| crystal | space group | functional | remark | result | experimental value |
|---|---|---|---|---|---|
| Sr$_{2}$ZnO$_{2}$I$_{2}$ | I4/mmm | r²SCAN+rVV10 | - | volume 23.3 A^3/atom | - |
| MnIn$_{2}$SnP$_{4}$ | I$\bar{4}$ | r2SCAN | - | maximum local magnetic moment 4.07 μ_B; magnetisation μ$_{0M}$ 0.00 T; E(lowest non-FM order) − E(FM) -19 meV per magnetic atom | - |
| Mn$_{2}$Co$_{5}$Sb | P4/mmm | r2SCAN | - | maximum local magnetic moment 3.60 μ_B; magnetisation μ$_{0M}$ 1.80 T; Fermi-level spin polarization magnitude 4 %; E(lowest non-FM order) − E(FM) 155 meV per magnetic atom | - |
| KTl$_{2}$(CO$_{3}$)Cl | P6$_{3}$/mmc | HSE06 | - | calculated lowest direct bandgap 3.81 eV | - |
| LaRh$_{4}$Pb$_{12}$ | Im$\bar{3}$ | r2SCAN | - | mass density 10.96 g/cc; cohesive energy 3.64 eV atom⁻¹; Fermi-level density of states 0.705 per eV per atom | - |
| Lu$_{4}$Pt$_{7}$Ga$_{6}$ | Im$\bar{3}$m | r2SCAN | - | mass density 14.07 g/cc; formation energy ΔE$_{cp}$ relative to the most competing phases -43 meV/atom; cohesive energy 5.48 eV atom⁻¹; Fermi-level density of states 0.24 per eV per atom | - |
| Li$_{3}$FePtO$_{5}$ | P2$_{1}$/m | r²SCAN+U | - | formation energy from the elements -1.67 eV atom⁻¹ | - |
| Sr$_{2}$FeAlO$_{5}$ | Ima2 | r²SCAN+U | - | mass density 4.88 g/cc | - |
| FeCo2Be | P4/mmm | r2SCAN | - | net spin moment 0.00 μB per atom | - |
| LaAl$_{2}$Si$_{2}$ | P$\bar{3}$m1 | PBE | - | bulk modulus K 73 GPa | - |
| LiBC$_{3}$ | Cm | HSE06 | - | calculated band gap E$_{g}$ 0.00 eV | - |
| KNi$_{2}$F$_{5}$ | C2/m | HSE06 | - | calculated band gap E$_{g}$ 6.24 eV | - |
| Li$_{14}$Si$_{3}$O$_{13}$ | P$\bar{1}$ | r2SCAN | - | formation energy from the elements -2.46 eV atom⁻¹ | - |
| NaSrMnRuO$_{6}$ | P1 | r²SCAN+U | - | maximum local magnetic moment 2.53 μ_B; magnetisation μ$_{0M}$ 0.00 T; Fermi-level spin polarization magnitude 0.0 %; E(lowest non-FM order) − E(FM) -103.1 meV per magnetic atom | - |
| W$_{2}$Fe$_{3}$Si | P6$_{3}$/mmc | r2SCAN | - | volume 12.6 A^3/atom | - |
| YZnSi | P-6m2 | r2SCAN | - | shear modulus μ 72 GPa; elastic modulus 171 GPa | - |
| UBC | Cmcm | PBE | - | mass density 12.19 g/cc; formation energy ΔE$_{cp}$ relative to the most competing phases -43 meV/atom; cohesive energy 7.25 eV atom⁻¹; Fermi-level density of states 1.25 per eV per atom | - |
| ordered Cs$_{0.2}$Rb$_{0.8}$Au | I4/m | PBE | - | mass density 5.22 g/cc; formation energy ΔE$_{cp}$ relative to the most competing phases 15 meV/atom; cohesive energy 2.17 eV atom⁻¹ | - |
| (Se$_{2}$S$_{6}$)(I$_{2}$) | C2/c | r²SCAN+rVV10 | - | formation energy from the elements 0.04 eV atom⁻¹ | - |
| PbI2 | Fm-3m | PBE | - | mass density 6.06 g/cc; formation energy ΔE$_{cp}$ relative to the most competing phases 121 meV/atom; cohesive energy 2.41 eV atom⁻¹ | PbI2 (P-3m1): cohesive energy = 2.02 eV per atom (heats of formation); PbI2 (hexagonal, P-3m1): density = 6.18 g/cm³ |
| Li$_{4}$BaS$_{3}$ | I$\bar{4}$2m | r2SCAN | - | formation energy from the elements -1.37 eV atom⁻¹ | - |
| RhSbO$_{4}$ | I4$_{1}$md | DD-r²SCANH with spin-orbit coupling | - | calculated band gap E$_{g}$ 2.15 eV | - |
| Ho$_{3}$Au$_{5}$Sb$_{4}$ | P$\bar{4}$3m | r2SCAN | 4f moments left out | net spin moment 0.00 μB per atom | - |
| Li$_{2}$CuAsO$_{4}$ | Pmn2$_{1}$ | PBEsol | - | calculated band gap E$_{g}$ 0.65 eV | - |
| Na2CaSiO4 | Pc | r2SCAN | - | formation energy from the elements -2.70 eV atom⁻¹ | - |
| Pd$_{2}$As | Fm$\bar{3}$m | r2SCAN | - | volume 16.9 A^3/atom | Pd2As (Cmc21): volume = 14.98 Å³/atom (diffraction) |
| KPt(PO$_{4}$)$_{2}$ | C2/m | r2SCAN | the magnetic order is undecided | net spin moment 0.00 μB per atom | - |
| RbCdP | I4$_{1}$md | HSEsol | - | net spin moment 0.00 μB per atom | - |
| GaSeBr | P2$_{1}$/c | r²SCAN+rVV10 | - | calculated band gap E$_{g}$ 3.00 eV | - |
| KCaYSe$_{3}$ | P2$_{1}$/m | r²SCAN+rVV10 | - | weight loss as selenium in the first decomposition step 39.0 % | - |
| Li2CoOSe | Pmma | a test of r²SCAN's magnetic order (no splitting calculated) | - | average altermagnetic spin splitting (HSE06) 0.000 eV | - |
| Ba$_{2}$Lu$_{2}$O$_{4}$Te | Cmmm | PBE | - | volume 21.3 A^3/atom | - |